First-principles data

- Au$_7$Ag$_3$ (C2/m): DFT (r2SCAN) cell volume per atom 17.5 A^3/atom
- Hf$_5$Fe$_4$Cu (P4/mmm): MACE-MPA-0 (machine-learned potential) cell volume per atom 15.7 A^3/atom
- Cu$_2$ZnGeSe$_4$ (Fmm2): DFT (PBEsol) cell volume per atom 21.5 A^3/atom; vs expt.: Cu2ZnGeSe4 (I-42m): volume = 21.73 Å³/atom (diffraction)
- antifluorite Li2S (Fm-3m): MACE-MPA-0 (machine-learned potential) cell volume per atom 15.7 A^3/atom; vs expt.: volume = 15.62 Å³/atom (diffraction)
- Ta$_6$W (C2/m): PET-OMAD-S (machine-learned potential) cell volume per atom 17.4 A^3/atom
- HfZrGe$_2$O$_8$ (Imm2): hybrid DFT (HSE06) cell volume per atom 11.0 A^3/atom
- Ge$_3$Si$_5$ (I$\bar{4}$2m): DFT (PBEsol) cell volume per atom 20.9 A^3/atom
- Ti$_3$Cu$_2$AgAl$_9$ (R3): DFT (PBEsol) cell volume per atom 16.8 A^3/atom
- IrCoGe$_4$ (P4/mmm): DFT (PBEsol) cell volume per atom 15.8 A^3/atom
- WS$_2$O (P4/mmm): SOGGA cell volume per atom 20.5 A^3/atom
- PtSi2 (Pnnm): DFT (PBEsol) cell volume per atom 15.8 A^3/atom
- MgSc$_2$Hf (R$\bar{3}$m): DFT (PBEsol) cell volume per atom 22.7 A^3/atom
- TlInTe (Cmc2$_1$): PET-OMAD-S (machine-learned potential) cell volume per atom 32.1 A^3/atom
- ScPtNiGa (P63mc): DFT (r2SCAN) cell volume per atom 15.7 A^3/atom
- Hf2TiSe6 (P-31m): r²SCAN+D3(BJ) cell volume per atom 24.0 A^3/atom
- Cr$_3$Co (Pm$\bar{3}$n): SevenNet-0 (machine-learned potential) cell volume per atom 11.4 A^3/atom